Computed values

With r2SCAN+rVV10, we obtain for InI7 (P-1) a shear modulus G of 7 GPa and an elastic modulus of 17 GPa.
Calculations on Li4Sr3Ge2N6 (C2/m) with HSE06 yield a theoretical minimum direct band gap of 3.62 eV.
Calculations on rhombohedral ZnLaPO (R-3m) with HSE06 yield a theoretical minimum direct band gap of 1.99 eV, a theoretical E_g (with SOC) of 1.96 eV, a ρ of 5.64 g/cm³ and an energy above the convex hull of competing phases of -106 meV per atom. Measurements on ZnLaPO (P4/nmm) find a band gap of 1.5 eV (approximate). Measurements on ZnLaPO (phase not stated) find an optical gap of 1.7 eV (direct allowed; weak absorption tail below 3 eV, assigned with bulk data and calculations, optical absorption).
Calculations on monoclinic Ag2CeBa2S5 (C2/m) with HSE06 yield a theoretical minimum direct band gap of 1.68 eV.
Calculations on tetragonal ScAgBa2O4 (P4/mmm) with Boltzmann equation in r2SCAN yield a r2SCAN BTE coherent share of κ_lat at 300 K of 7.59 %, a max-to-min anisotropy ratio of the phonon thermal conductivity at 300 K from r²SCAN BTE calculations of 1.50, a lowest principal lattice thermal conductivity at 300 K from the phonon Boltzmann equation with r2SCAN force constants of 2.53 W/(m·K), an average frequency-normalised phonon linewidth at 300 K (Boltzmann transport, r2SCAN) of 4.75 % and a mean κ_lat at T = 300 K obtained by solving the phonon Boltzmann equation with r2SCAN force constants of 3.38 W/(m·K).
With HSE06+D3, we obtain for tetragonal InTe (I4/mcm) an average volume per atom of 29.8 Å3/atom. As measured, InTe (Fm-3m) has a volume of 29.22 Å³/atom (diffraction).
Calculations on monoclinic SnBa3N (P21/c) with HSE06 yield a magnetic moment of 0.00 μB/atom.
With r2SCAN+rVV10, we obtain for rhombohedral Pb3Sb8 (R-3m) a lowest zone-centre optical mode frequency of 25 1/cm and a maximum phonon frequency ω_max at the Gamma point (no NAC) of 160 1/cm.
With r2SCAN, for the best-conducting or the mean polarisation, we obtain for trigonal Ir2Rh7 (P-3m1) an energy of the lowest-lying plasmon mode for the most conducting or the mean polarization of 9.17 eV.
With r2SCAN+rVV10, we obtain for the (0001) face of hexagonal AlSe (P63/mmc) an ionization potential (IP) of 5.81 eV.
Calculations on tetragonal TaHf4C4 (I4/m) with r²SCAN yield a compression modulus of 219 GPa.
Calculations on the (321) face of bcc Tb with r²SCAN (remark: perhaps lowered by a distortion) yield a surface energy σ of 0.82 J m⁻².
With strained cells' stresses (r2SCAN), we obtain for monoclinic ZnCu2SiTe2Se2 (C2) a longitudinal modulus C_L as entered in AMSET of 102 GPa.
Calculations on Ga4V2O9 (P-3c1) with Boltzmann equation in r2SCAN+U yield a κ_C/(κ_P + κ_C) at T = 300 K (r2SCAN+U phonon BTE) of 16.85 % and a mean fractional phonon linewidth ⟨Γ/ω⟩ at T = 300 K from r²SCAN+U of 2.9 %.
With Boltzmann equation in the hybrid HSE06, we obtain for zircon (ZrSiO4) a κ_L anisotropy (max/min) at 300 K from the HSE06 phonon BTE of 1.22, a κ_L along the lowest-κ direction at 300 K (HSE06, BTE) of 19.43 W/(m·K), a mean relative phonon linewidth at 300 K (HSE06) of 0.9 % and a HSE06-BTE ⟨κ_l⟩ at 300 K of 20.84 W/(m·K). Experimentally, it has a thermal conductivity of 5.02 W/(m K) (zircon, ceramic, 298 K).
Calculations on trigonal Li2TeCl6 (P-31m) with r2SCAN+rVV10 yield a compression modulus of 17 GPa.
Calculations on tetragonal GaCo4Mn3 (I4/mmm) with PBEsol yield a mean spin polarisation of the phonon-limited current of 100 %, a maximum current spin polarization in any direction (electron–phonon scattering only) of 100 %, an absolute value of the average spin polarisation of the phonon-limited current of 100 % and a phonon-limited electrical resistivity at 300 K in the lowest-resistivity direction of 36.41 uOhm cm.
With DD-r2SCANH with spin-orbit coupling, we obtain for rhombohedral YNaS2 (R-3m) a difference between the lowest direct and fundamental band gaps (E_dir − E_g) in DD-r2SCANH of 0.92 eV.
Calculations on Hf2Hg (I4/mmm) with r²SCAN yield an average volume per atom of 21.5 Å3/atom.
Calculations on olivine-type MgCaGeO4 with phonons at Γ and the response to a field (r2SCAN+rVV10) yield a static permittivity entered in the AMSET transport calculation of 7.3 and an effective phonon energy for polar optical scattering of 68 meV.
Calculations on triclinic GaS2 (P-1) with r2SCAN+D4 yield a lattice thermal conductivity along the a axis at 300 K from the Boltzmann transport equation with r2SCAN of 11.35 W/(m·K), a κ_L along b at 300 K (r2SCAN, phonon BTE) of 1.47 W/(m·K), a lattice contribution to the c-axis thermal conductivity at 300 K from Boltzmann transport theory at the r2SCAN level of 7.38 W/(m·K), a Γ_4ph/Γ_total of heat-carrying phonons at 300 K (r2SCAN, BTE) of 15.7 %, a phonon mean-free-path at a normalised accumulated thermal conductivity of 0.5 at 300 K (Peierls–Boltzmann equation, r²SCAN) of 28.9 nm and a κ_L (avg., isotopically pure, 300 K, r2SCAN-BTE) of 6.74 W/(m·K).
Calculations on the (221) surface of Co5Ni3 (Cmmm) with r²SCAN yield a surface energy σ of 2.27 J m⁻².
Calculations on orthorhombic Nb7B4C4 (Immm) with isotropic Eliashberg theory in r2SCAN yield a superconducting T_c within the isotropic approximation to Eliashberg theory of 0.5 K.
Calculations on hexagonal CuLaSi (P63/mmc) with r²SCAN yield a CIELAB a* − b* of 4.2.
Calculations on monoclinic RuBiTe (P21/c) with r2SCAN, of the electrons alone, at long wavelengths yield a double refraction of 0.421 and a refraction index of 4.997.
With r²SCAN, we obtain for orthorhombic V2Zn3O8 (Cmce) a r2SCAN electronic dielectric constant of 4.58.
Calculations on Ag2GeO3 (P212121) with AMSET without the carriers' screening of phonons (r2SCAN's bands fitted to HSE06's, with spin-orbit coupling) yield a μ_n at 600 K from AMSET of 22 cm²/Vs, an AMSET power factor at 600 K and optimal electron doping of 3.3 μW/(cm K²), an AMSET-predicted Seebeck coefficient α at 600 K for 10¹⁹ cm⁻³ electron doping of -266 μV/K, a maximum n-type thermoelectric figure of merit at 600 K for an assumed κ_L of 0.17, an electron mobility μ_e at 600 K along the second-highest-mobility axis (AMSET) of 22 cm²/Vs and an intrinsic electron–polar-phonon scattering rate at 600 K of 192.4 per ps.
With r2SCAN's bands fitted to HSE06's (with spin-orbit coupling), we obtain for monoclinic InTeS (P21/c) an E_CBM − E_VBM of the bands used (HSE06+SOC) of 0.46 eV.
Calculations on the (111) face of tetragonal Ti5Si4 (P41212) with r²SCAN yield a surface energy σ of 2.23 J m⁻².
With the Boltzmann equation for a metal (on r2SCAN's electron-phonon coupling, with PBEsol's spin-orbit correction), we obtain for C49 HfGe2 an electron MFP at 300 K of 9.1 nm, an electron-phonon resistivity ρ_e-ph at T = 300 K of 29.25 uOhm cm, a r2SCAN resistivity of a square wire of width 8 nm at 300 K, including any spin-orbit correction of 43.0 uOhm cm, a Drude momentum relaxation time of electrons at 300 K in r2SCAN, with any spin-orbit coupling correction included of 13.0 fs, a resistivity anisotropy ρ_max/ρ_min (r2SCAN, with any spin-orbit correction) of 3.19 and a lowest principal value of ρ_e-ph at 300 K from r2SCAN with any correction for spin-orbit interaction of 22.24 uOhm cm. Measurements on it find a resistivity of 58.7 μΩ cm.
Calculations on ScNi4Zn8 (I4/mmm) (element: Sc) with r2SCAN, harmonic yield a r2SCAN frequency of the lowest optical mode at Γ (negative values denote imaginary frequencies) of 63 1/cm, a highest optical phonon frequency at the Gamma point calculated with r2SCAN without LO/TO splitting of 307 1/cm, a min. cell-doubling phonon freq. (r2SCAN, imaginary as negative) of 59 1/cm, a max. imag. phonon freq. (r2SCAN, listed as negative, 0 if none) of 0 1/cm, a phonon cutoff frequency from r2SCAN of 327 1/cm and an average phonon frequency (r2SCAN) of 164 1/cm.
Calculations on spinel WNa2O4 with HSE06 yield a theoretical minimum direct band gap of 6.76 eV.